Calculated properties

BiSb3Te6, 2D form
functional: DFT (LDA)
ionization potential: 5.4 eV

MgCdZn2Te4 in Cm, +0.75% biaxial strain in the (001) plane
functional: DFT (r2SCAN)
energy relative to the unstrained cell: 0.622 meV/atom
mean in-plane stress, positive in tension: 0.463 GPa

Sn2ZrTiO6 in P4/mmm, No. 123
functional: PW91
theoretical smallest direct gap: 1.182 eV

Co2Cu3Al2 in R3m, No. 160, +1% isotropic strain within the (0001) plane
functional: DFT-PBE
theoretical band gap: 0.0 eV

zincblende LiBr
functional: DFT-PBEsol
mean electronic relative permittivity: 2.845
long-wavelength refractive index (mean over directions): 1.687
birefringence (extraordinary less ordinary index): 0.000
lab value: LiBr (Fm-3m): electronic permittivity = 3.16 (square of refractive index), refractive index = 1.784 (at 589.3 nm)

BaAl2 in Fd-3m, No. 227
functional: rev-vdW-DF2
volume: 26 Å³/atom

spinel CdAl2O4, [001] axis strained uniaxially by +1.6%
functional: PBEsol+D3(BJ)
mean electronic relative permittivity: 3.786
long-wavelength refractive index (mean over directions): 1.946
birefringence (extraordinary less ordinary index): 0.010

rocksalt ZnO in Fm-3m, No. 225
functional: DFT-PBEsol
shear modulus (Hill average): 69.87 GPa
Young's modulus (Hill average): 186.7 GPa
elastic constant C44: 84.48 GPa
lab value: ZnO (wurtzite, P63mc): Young's modulus = 124 GPa; ZnO (zincite, P63mc): shear modulus = 46.3 GPa (298 K, isotropic average, constant electric field)

CoFe in Pmm2
functional: AM05
density of states within about 0.2 eV of the Fermi level: 0.950 states/eV per atom
spin polarisation near the Fermi level: -65.36 %
largest spin moment on one atom: 2.605 μB
lab value: Fe0.5Co0.5 (B2, Pm-3m): ordered moment = 3 μB (for Fe, ordered alloy, approximate value, polarised neutron diffraction)

In2TlScBr6 in Fm-3m, No. 225, under 8 GPa
functional: SevenNet-0 (machine-learned potential)
volume: 30 Å³/atom

NiAs-type PtSb in P63/mmc, +1% biaxial strain in the (11-20) plane
functional: DFT-PBE
density of states within about 0.2 eV of the Fermi level: 0.493 states/eV per atom
energy relative to the unstrained cell: 2.267 meV/atom
mean in-plane stress, positive in tension: 1.496 GPa

Li4TiCO6 in C2, No. 5, -3% isotropic strain within the (001) plane
functional: hybrid DFT (HSE06)
theoretical smallest direct gap: 6.234 eV

Ga2AlAsSb2 in Imm2, No. 44
functional: DFT-PBE
lattice constant a: 4.286 Å
lattice constant b: 4.296 Å
lattice constant c: 18.16 Å
density: 4.816 g/cm³
mean distance to the nearest neighbour: 2.604 Å

ZrS2 in P42/nmc
functional: vdW-DF-cx
electron effective mass: 0.16 m_e

InGa2N3 in Cm, No. 8, +2% isotropic strain within the (100) plane
functional: DFT-PBE
volume: 14 Å³/atom

L12 Ni3Ge in Pm-3m
functional: DFT-PBEsol
density: 9.402 g/cm³
mean distance to the nearest neighbour: 2.495 Å
lattice constant a: 3.528 Å
mean distance from the Ni site to its 12 nearest neighbours: 2.495 Å
lab value: a = 3.572 Å